Calculated properties

Cs3ScCl6 [Fm-3m], constrained to the Rb3ScCl6 lattice by r2SCAN meta-GGA → mean distance to the nearest neighbour 2.807 Å, mean distance from the Cs site to its first shell of neighbours 3.758 Å
rock-salt VC [Fm-3m], under an applied pressure of 20 GPa by DFT (PBEsol) → density of states within about 0.2 eV of the Fermi level 0.500 states/eV per atom, mean Fermi velocity 5.112 10⁵ m/s
TaCu [P-6m2] by DFT (PBE) → density 13.06 g/cm³, mean distance to the nearest neighbour 2.791 Å, lattice constant a 2.791 Å, lattice constant c 4.606 Å, mean distance from the Ta site to its 12 nearest neighbours 2.801 Å
HgFe2S4 [Fd-3m] by MACE-MPA-0 (machine-learned potential) → formation energy -0.26 eV per atom
InScSi2O7 [C2] by MACE-MPA-0 (machine-learned potential) → lowest optical phonon at the zone centre (negative if imaginary) 124.2 cm⁻¹
WTe2, sheet, +0.8% uniaxial strain in its plane, at right angles to a shortest lattice vector by DFT (PBE) → ionization energy 4.72 eV
Mg3Al2N4 [C2/c], biaxial ε∥ = -0.75%, (010) plane by DFT (PBEsol) → lattice constant a 9.786 Å, lattice constant b 7.314 Å, lattice constant c 5.389 Å, density 3.150 g/cm³, mean distance to the nearest neighbour 1.972 Å, shortest distance from N to its first shell of neighbours 1.857 Å; vs measured: unstrained Mg3Al2N4 (hexagonal): density 3.05 g/cm³
tetragonal perovskite PbTiO3, -3% uniaxial deformation along [100] by DFT (PBE) → lattice constant c 4.874 Å, density 7.154 g/cm³, mean distance to the nearest neighbour 1.986 Å, shortest distance from O to its first shell of neighbours 1.745 Å, longest distance from O to its first shell of neighbours 2.007 Å, mean transverse strain 1.499 %; vs measured: unstrained PbTiO3 (P4mm): density 7.94 g/cm³; unstrained PbTiO3 (tetragonal perovskite, P4mm): a = 3.902, c = 4.143 Å
ordered Zr2In0.5Al0.5C [P-6m2] by PW91 → density of states within about 0.2 eV of the Fermi level 0.320 states/eV per atom
beta-FeSe [P4/nmm] by PET-OMat-S (machine-learned potential) (remark: not the ground state; doubtful: it includes the strain energy of another functional's geometry) → formation energy -0.28 eV per atom; vs measured: formation enthalpy -75.3 kJ/mol, or -0.39 eV/atom (298 K)
Si3As4 [I-43d] by PET-OMAD-S (machine-learned potential) → lowest optical phonon at the zone centre (negative if imaginary) 53.64 cm⁻¹
H2TeO4 [P212121], biaxial ε∥ = -2.25%, (001) plane by rev-vdW-DF2 → energy relative to the unstrained cell 2.209 meV/atom, mean in-plane stress, positive in tension -1.116 GPa
AlB2-type HfB2 by optB88-vdW → lowest optical phonon at the zone centre (negative if imaginary) 431.0 cm⁻¹
YCoO3 [Pnma] by HSE03 → computed smallest direct gap 2.905 eV
pyrite-type SnO2 [Pa-3] by PET-MAD-S 1.6+D3(BJ) (machine-learned potential) → bulk modulus 230 GPa; vs measured: bulk modulus 246 GPa (powder, multi-anvil X-ray diffraction)
Pb2HfSnO6 [P4/mmm] by DFT (PBEsol) (remark: doubtful) → hole mass (harmonic mean over directions) 1.636 m_e
Bi3P [Cm] by PET-OMat-S (machine-learned potential) → volume 32.1 Å³ per atom
Ti2CN [R-3m], constrained to the Zr2CN lattice by DFT (PBEsol) (remark: without LO-TO splitting) → highest zone-center phonon 513 cm⁻¹
ScTe [P63/mmc], +2% uniaxial deformation along [0001] by r2SCAN meta-GGA → lattice constant a 4.105 Å, lattice constant c 14.04 Å, density 5.594 g/cm³, mean distance to the nearest neighbour 2.930 Å, shortest distance from Te to its first shell of neighbours 2.911 Å, longest distance from Te to its first shell of neighbours 2.988 Å; vs measured: unstrained ScTe (P63/mmc): a = 4.097, c = 13.602 Å (293 K, diffraction); unstrained ScTe (hexagonal, P63/mmc): density 5.65 g/cm³ (298 K)
CdHgSTe [P3m1] by TASK (remark: doubtful: the gap is so narrow that the bands may be crossed or inverted) → computed band gap 0.10 eV
Pd2Au3Cd2Si3 [P2/m] by PET-OMat-S (machine-learned potential) → shear modulus (Hill average) 19.77 GPa, Young's modulus (Hill average) 55.78 GPa
CaMnSi [P4/nmm] by MACE-MPA-0 (machine-learned potential) → volume 20.0 Å³ per atom; vs measured: volume 20.82 Å³/atom (diffraction)
L10 AuCu, biaxial ε∥ = -1%, (001) plane by DFT-LDA (remark: doubtful) → mean Fermi velocity 10.49 10⁵ m/s, energy relative to the unstrained cell 1.497 meV/atom
NbMoS3Se [P3m1] by GFN1-xTB (tight binding) (remark: without LO-TO splitting) → highest zone-center phonon 390 cm⁻¹
CuCd4As3 [P-6m2], at 3 GPa by DFT (PBEsol) → lattice constant a 4.681 Å, lattice constant c 8.559 Å, density 7.545 g/cm³, mean distance to the nearest neighbour 2.711 Å, shortest distance from Cd to its first shell of neighbours 2.689 Å, longest distance from Cd to its first shell of neighbours 3.136 Å
ordered MgTe0.25Se0.75 [R3m], biaxial ε∥ = -1%, (0001) plane by DFT (PBE) → lattice constant a 4.283 Å, lattice constant c 42.81 Å, density 3.382 g/cm³, mean distance to the nearest neighbour 2.614 Å, shortest distance from Se to its first shell of neighbours 2.593 Å, longest distance from Se to its first shell of neighbours 2.612 Å
Ge3SiO8 [C2/m], -0.8% uniaxial strain along [100] by GW (G0W0@PBE) → computed smallest direct gap 4.627 eV
ilmenite NaSbO3 [R-3], biaxial ε∥ = +2.4%, (0001) plane by DFT (PBE) → lattice constant a 5.514 Å, lattice constant c 16.07 Å, density 4.540 g/cm³, mean distance to the nearest neighbour 2.106 Å, shortest distance from Sb to its first shell of neighbours 2.037 Å, longest distance from Sb to its first shell of neighbours 2.063 Å; vs measured: unstrained NaSbO3 (R-3): a = 5.301, c = 15.932 Å (diffraction), density 4.8 g/cm³ (powder, commercial grade, about 95% pure)
MoB-type WB by DFT (PBEsol) → density of states within about 0.2 eV of the Fermi level 0.297 states/eV per atom
AlCu [Pm-3m] by MACE-MPA-0 (machine-learned potential) → formation energy -0.15 eV per atom; vs measured: AlCu (η2, C2/m): formation enthalpy -0.207 eV/atom
Al2B3N3P2 [Cm] by r2SCAN meta-GGA → lattice constant a 9.781 Å, lattice constant b 3.070 Å, lattice constant c 7.540 Å, density 3.126 g/cm³, mean distance to the nearest neighbour 1.713 Å, β of the conventional cell 116.7 °
ordered Rb0.5K0.5CaF3 [Fm-3m] by DFT (PBE) → bulk modulus 48 GPa